Simulation summary

orthorhombic Au1 Hg1 Zr2 (space group Fmmm, no. 69) / r²SCAN / volume 20.3 Å³/atom
Ag2FeCuAs2O8 (space group P-4) / PET-OMat-S (machine-learned potential) (remark: doubtful: it relaxed to a cell whose proportions differ from the given one's by over 8%) / volume 15.2 Å³/atom
rhombohedral Ag1 Sb3 (space group R$\bar{3}$m, no. 166) / PET-OMAD-S (machine-learned potential) / volume 25.5 Å³/atom
orthorhombic LaInO$_3$ (space group Pnma, no. 62) / MACE-MPA-0 (machine-learned potential) / volume 14.4 Å³/atom; vs expt.: volume = 13.97 Å³/atom (295 K, diffraction)
tetragonal Al2 Rh3 W1 (space group P4/mmm, no. 123) / r²SCAN / volume 13.6 Å³/atom
monoclinic Al2 C3 N1 O2 Ti8 (space group Cm, no. 8) / MACE-MPA-0 (machine-learned potential) / volume 11.8 Å³/atom
monoclinic Co1 Fe3 Ni6 (space group P2$_1$/m, no. 11) / GGA-PBEsol / volume 10.6 Å³/atom
orthorhombic Al3 Cu1 Ru2 (space group Pmma, no. 51) / GGA-PBEsol / volume 13.1 Å³/atom
Ba2Mg2PbGe (space group Imma) / HSE / volume 31.7 Å³/atom
monoclinic Br1 Cl1 H4 La2 (space group P2/m, no. 10) / rev-vdW-DF2 / volume 17.9 Å³/atom
Sr4YTe5 (space group I4/m) / GGA-PBEsol / volume 33.9 Å³/atom
rhombohedral Al3 Rh1 S6 (space group R$\bar{3}$, no. 148) / HSE / volume 17.4 Å³/atom
Ba2PdTe (space group Imma) / r²SCAN / volume 39.7 Å³/atom
monoclinic Co1 Ni1 Rh2 Sc4 (space group C2/m, no. 12) / PET-OMat-S (machine-learned potential) / volume 16.3 Å³/atom
monoclinic Mo3 S12 Sr2 W1 (space group C2, no. 5) / GGA-PBEsol / volume 22.8 Å³/atom
NbO (space group Pm-3m) / r²SCAN / volume 12.5 Å³/atom; vs expt.: volume = 12.44 Å³/atom (diffraction)